Simulation summary

| compound | space group | case | expt. | theory | computed band gap [eV] |
|---|---|---|---|---|---|
| Zn2PI | P3m1 | (11-20) surface plane, 8.1 Å film | - | PBE0@PBE | 3.55 |
| Zn2MgO3 | Imm2 | - | Zn2MgO3 (alloy, P63mc): band gap = 3.99 eV (film, optical transmission) | PBE0@PBE | 3.98 |
| CuAuO4F2 | C2 | atomically thin sheet, 1 layer | - | PBE+D3(BJ) | 1.02 |
| YScInN3 | I4mm | (110) surface, 9.4 Å film | - | GGA-PBEsol | 0.85 |
| ordered Hf0.5Zr0.5O2 | P21/m | (010) surface plane, 3.6 Å film | - | HSE06@PBE | 5.55 |
| AlCuCaSb2 | P3m1 | (11-20) surface plane, 4.4 Å film | - | GGA-PBEsol | 1.22 |
| Sn2ZrS4Se2 | Cm | - | - | HSE | 1.28 |
| FeLiO2 | I41/amd | (001) surface plane, 4.1 Å film | - | GGA-PBEsol | 0.00 |